Simulation summary

compound; space group; system; method; remark; result; expt.
CoNi3Si2; P-3m1; -; PW91; doubtful: the average over energy may be far from the value at the Fermi level itself, and can even change the other way; electronic density of states near the Fermi level (within about 0.2 eV) 0.563 states/eV per atom; -
TiRhCoAl; P4mm; -; LDA; -; "electronic density of states near the Fermi level (within about 0.2 eV) 0.637 states/eV per atom; mean carrier speed at the Fermi energy 2.667 10⁵ m/s"; -
AuIn4; Ccce; -1% biaxial strain in the (010) plane; PBEsol; -; "electronic density of states near the Fermi level (within about 0.2 eV) 0.379 states/eV per atom; direction-averaged in-plane stress σip (positive for tension) -0.727 GPa"; -
Hf2Si3C5; R3m; -; r2SCAN+rVV10; -; electronic density of states near the Fermi level (within about 0.2 eV) 0.245 states/eV per atom; -
ordered Zr0.5Ti0.5Ge0.5Si1.5; C2; -; PBE; -; electronic density of states near the Fermi level (within about 0.2 eV) 0.362 states/eV per atom; -
TaRu; R-3m; -; PBE; -; "electronic density of states near the Fermi level (within about 0.2 eV) 1.178 states/eV per atom; mean carrier speed at the Fermi energy 4.248 10⁵ m/s"; -
Ta2TiVC4; P2/m; +1% biaxial strain in the (010) plane; rev-vdW-DF2; -; electronic density of states near the Fermi level (within about 0.2 eV) 0.404 states/eV per atom; -
NbWSe4; P-6m2; -1.2% biaxial strain in the (0001) plane; PBE+D3(BJ); -; "electronic density of states near the Fermi level (within about 0.2 eV) 0.455 states/eV per atom; total energy per atom referenced to zero strain 3.998 meV/atom; direction-averaged in-plane stress σip (positive for tension) -2.657 GPa"; -
Cu3Te2; P4mm; +3% biaxial strain in the (001) plane; PBEsol; -; "electronic density of states near the Fermi level (within about 0.2 eV) 0.435 states/eV per atom; total energy per atom referenced to zero strain 9.732 meV/atom; direction-averaged in-plane stress σip (positive for tension) 2.691 GPa"; -
CdGeN2; P3m1; +3% biaxial strain in the (0001) plane; LDA; -; "electronic density of states near the Fermi level (within about 0.2 eV) 0.144 states/eV per atom; total energy per atom referenced to zero strain 16.13 meV/atom; direction-averaged in-plane stress σip (positive for tension) 6.266 GPa"; -
TiHfCN; P4/mmm; +1% biaxial strain in the (001) plane; MS2; -; "electronic density of states near the Fermi level (within about 0.2 eV) 0.272 states/eV per atom; mean carrier speed at the Fermi energy 7.174 10⁵ m/s; total energy per atom referenced to zero strain 4.297 meV/atom; direction-averaged in-plane stress σip (positive for tension) 6.519 GPa"; -
B2 AlRu; -; on the lattice of TiRu; PBE; -; "electronic density of states near the Fermi level (within about 0.2 eV) 0.914 states/eV per atom; mean carrier speed at the Fermi energy 4.931 10⁵ m/s; arithmetic mean of the Voigt and Reuss shear moduli 83.62 GPa; aggregate Young's modulus Y (VRH) 209.9 GPa; elastic tensor component C11 234.6 GPa; elastic tensor component C12 97.31 GPa"; unstrained AlRu (Pm-3m): shear modulus 106 GPa (polycrystal, experimental column of Table 8), Young's modulus 271 GPa (polycrystal, experimental column of Table 8)
ZrNbSi2; Pmmm; -; LDA (VWN); -; electronic density of states near the Fermi level (within about 0.2 eV) 0.575 states/eV per atom; -
TaVN2; P-6m2; at 6 GPa; r2SCAN; -; electronic density of states near the Fermi level (within about 0.2 eV) 0.060 states/eV per atom; -
TiVGe2; Cmmm; -; SCAN; -; "electronic density of states near the Fermi level (within about 0.2 eV) 0.614 states/eV per atom; mean carrier speed at the Fermi energy 3.534 10⁵ m/s"; -
ZrRuN2; P-3m1; -; r2SCAN; -; electronic density of states near the Fermi level (within about 0.2 eV) 0.557 states/eV per atom; -
rock-salt ZrN; Fm-3m; -; PBEsol; -; "electronic density of states near the Fermi level (within about 0.2 eV) 0.322 states/eV per atom; mean carrier speed at the Fermi energy 10.47 10⁵ m/s"; -
RbNaCuBr4; I-4m2; -; LDA; -; "electronic density of states near the Fermi level (within about 0.2 eV) 0.437 states/eV per atom; largest atomic spin magnetic moment 0.000 Bohr magnetons"; -
HfVCSi; R3m; -; revTPSS; -; "electronic density of states near the Fermi level (within about 0.2 eV) 0.579 states/eV per atom; mean carrier speed at the Fermi energy 3.287 10⁵ m/s; degree of spin polarisation around EF 0.99 %; largest atomic spin magnetic moment 0.494 Bohr magnetons"; -
CuZnS2; Pmc2_1; -; rSCAN; -; electronic density of states near the Fermi level (within about 0.2 eV) 0.665 states/eV per atom; -
fluorite-type LuH2; Fm-3m; +1.5% biaxial strain in the (110) plane, other dimensions held; LDA; -; "electronic density of states near the Fermi level (within about 0.2 eV) 0.197 states/eV per atom; mean carrier speed at the Fermi energy 7.017 10⁵ m/s; total energy per atom referenced to zero strain 3.374 meV/atom; direction-averaged in-plane stress σip (positive for tension) 3.599 GPa"; -
CoNiSnSi; P4mm; -; PBEsol; doubtful; electronic density of states near the Fermi level (within about 0.2 eV) 0.534 states/eV per atom; -
AlSb; P4/mmm; -; LDA; doubtful; "electronic density of states near the Fermi level (within about 0.2 eV) 0.498 states/eV per atom; mean carrier speed at the Fermi energy 9.324 10⁵ m/s"; -
TiNbSi4; Amm2; -; PBE; -; electronic density of states near the Fermi level (within about 0.2 eV) 0.403 states/eV per atom; -